Computed values

Compound & Symmetry & Case & Method & Remark & Result & expt. \\
\hline
Ti3In2Se6 & C2/m & (010) surface, 5.3 Å film & DFT-HSE06 & - & calculated minimum vertical band gap 0.934 eV & - \\
Cd2HgSSe2 & I-4m2 & (100) surface, 8.5 Å film & DFT-r2SCAN & - & calculated minimum vertical band gap 1.325 eV & - \\
monoclinic AsFrH & C2/m, #12 & (010) facet, 8.6 Å slab & DFT-r2SCAN & doubtful: the gap is so narrow that the bands may be crossed or inverted & calculated minimum vertical band gap 0.120 eV & - \\
rhombohedral ordered Mg$_{0.5}$Hg$_{0.5}$I & R-3m, #166 & (11-20) facet, 10.2 Å slab & AM05 & - & calculated minimum vertical band gap 2.581 eV & - \\
rhombohedral ordered Hg$_{0.4}$Zn$_{0.6}$Te & R3m, #160 & (11-20) facet, 6.6 Å slab & DFT-HSE06 & - & calculated minimum vertical band gap 1.975 eV & - \\
tetragonal Br$_2$Cl$_2$Cs$_2$Pb & I4/mmm, #139 & (001) facet, 8.9 Å slab & DFT-HSE06 & - & calculated minimum vertical band gap 3.292 eV & - \\
tetragonal Hf$_2$La$_2$O$_5$Se$_2$ & I4/mmm, #139 & (101) facet, 8.0 Å slab & DFT-HSE06 & - & calculated minimum vertical band gap 2.845 eV & - \\
tetragonal Br$_2$Cl$_4$Rb$_2$Zr & I4/m, #87 & (101) facet, 6.0 Å slab & HSE12 & - & calculated minimum vertical band gap 5.082 eV & bulk Br2Cl4Rb2Zr (alloy, Fm-3m): optical gap 3.78 eV (optical band gap) \\
HgZn3S4 & P3m1 & - & DFT-PBEsol & - & calculated minimum vertical band gap 0.826 eV & - \\
tetragonal ordered CaSe$_{0.8}$Te$_{0.2}$ & I4/m, #87 & - & DFT-HSE06 & - & calculated minimum vertical band gap 3.326 eV; m$_h$* (harmonic average over directions) 0.399 mₑ & - \\
monoclinic BrHSTl$_2$ & P2$_1$/m, #11 & (100) facet, 12.0 Å slab & HSEsol & - & calculated minimum vertical band gap 2.865 eV & - \\
Sr2SbBr & I41/amd & - & DFT-HSE06 & - & calculated minimum vertical band gap 1.691 eV; m$_h$* (harmonic average over directions) 0.473 mₑ & - \\
monoclinic Cd$_4$HgS$_4$Te & Cm, #8 & (010) facet, 8.4 Å slab & DFT-PBEsol & - & calculated minimum vertical band gap 1.396 eV & - \\
cubic IK$_2$O$_6$Y & Fm-3m, #225 & (110) facet, 8.7 Å slab & DFT-HSE06 & - & calculated minimum vertical band gap 3.123 eV & - \\
monoclinic Cd$_3$S$_3$SeZn & Cm, #8 & (010) facet, 10.2 Å slab & DFT-HSE06 & - & calculated minimum vertical band gap 2.701 eV & - \\
Ag2SnTe3 & Cmc21 & (100) surface, 6.7 Å film & HISS & - & calculated minimum vertical band gap 2.028 eV & - \\
Ag2HgSiS3Te & Cm & (010) surface, 11.9 Å film & DFT-r2SCAN & - & calculated minimum vertical band gap 1.330 eV & - \\
tetragonal rubidium silver bismuth chloride & I4/m, #87 & (100) facet, 7.3 Å slab & HISS & - & calculated minimum vertical band gap 4.497 eV & - \\
Mg6SSe5 & C2/m & - & DFT-HSE06 & - & calculated minimum vertical band gap 2.886 eV; m$_h$* (harmonic average over directions) 0.390 mₑ & - \\
tetragonal barium magnesium arsenide (BaMg$_2$As$_2$) & I4/mmm, #139 & (100) facet, 8.6 Å slab & DFT (LDA) & - & calculated minimum vertical band gap 0.416 eV & - \\
CaAs & P-62m & (10-10) surface, 4.5 Å film & DFT-HSE06 & - & calculated minimum vertical band gap 0.648 eV & - \\
monoclinic AlIn$_4$P$_2$Sb$_3$ & C2, #5 & - & HSE12s+SOC & - & calculated minimum vertical band gap 0.833 eV & - \\
monoclinic AsCsH & C2/m, #12 & - & MS0 & - & calculated minimum vertical band gap 1.296 eV & - \\
orthorhombic sodium peroxide & Cmce, #64 & (110) facet, 10.7 Å slab & DFT-HSE06 & - & calculated minimum vertical band gap 3.249 eV & - \\